First-principles data

(110) AuIn$_{2}$Pd$_{8}$ surface in C2/m, 7.7 Å thick film by r2SCAN meta-GGA => work function 4.60 eV
Rh$_{5}$SiZn$_{4}$ in P4/mmm by SevenNet-0 (machine-learned potential) => elastic constant C44 61.18 GPa, Poisson's ratio (Hill average) 0.369, longitudinal speed of sound in a polycrystal 5.240 km/s, transverse speed of sound in a polycrystal 2.387 km/s, elastic Debye temperature 334.9 K
(10$\bar{1}$0) CN$_{2}$Nb$_{2}$Zr surface in P$\bar{3}$m1, 5.5 Å thick film by DFT (PBEsol) => density of states within about 0.2 eV of the Fermi level 0.539 states/eV per atom
CdS in R3m by HSE06 hybrid DFT => volume 25.5 Å³ per atom; vs experiment: CdS (F-43m): volume = 24.81 Å³/atom (diffraction)
(010) Ir$_{5}$Ti$_{6}$W surface in Cmmm, 19.3 Å thick film by SOGGA => work function 4.48 eV
AlSeTe$_{5}$Zn$_{5}$ in P1, two solute atoms near each other by DFT (PBEsol) (remark: doubtful) => interaction energy of the pair (negative for attraction) -0.756 eV
PSSc$_{4}$Se$_{2}$ in P2/m, neutral vacancy on the Sc sublattice (V$_\text{Sc}$) (next to 2 P, 1 S and 3 Se), relative to the pure elements, supercell of 32 atoms by r²SCAN+rVV10 => formation energy 2.15 eV
Ir, (0001) surface slab, thickness of about 13 Å, with substitution of the outermost Ir by Pt by DFT (PBEsol) => mean distance to the nearest neighbour 2.674 Å, height between the outermost atoms 11.09 Å, distance from a replaced site to the nearest atom of the rest of the film 2.763 Å
C$_{4}$Hf$_{8}$N in R$\bar{3}$m by PET-MAD-S 1.6 (machine-learned potential) => bulk modulus 147 GPa
(110) AlTi$_{2}$W surface in Fm$\bar{3}$m, 11.1 Å thick film by AM05 => computed band gap 0.00 eV
V3FeGaSe8 in R3m, neutral Se vacancy (next to 1 Fe and 2 V), 26-atom cell by r2SCAN meta-GGA (remark: doubtful: the cells may differ in a second way, such as a distortion that only some of them made, so their differences needn't come from the stated change) => density of states within about 0.4 eV of the Fermi level 0.300 states/eV per atom, spin polarisation near the Fermi level 19.94 %, net spin moment of the cell 14.19 μB, largest spin moment on one atom 2.828 μB
La2Au2Ga in P4/mbm, Sr substituting for La, 1 in 12 by r²SCAN+SOC => density of states within about 0.4 eV of the Fermi level 0.648 states/eV per atom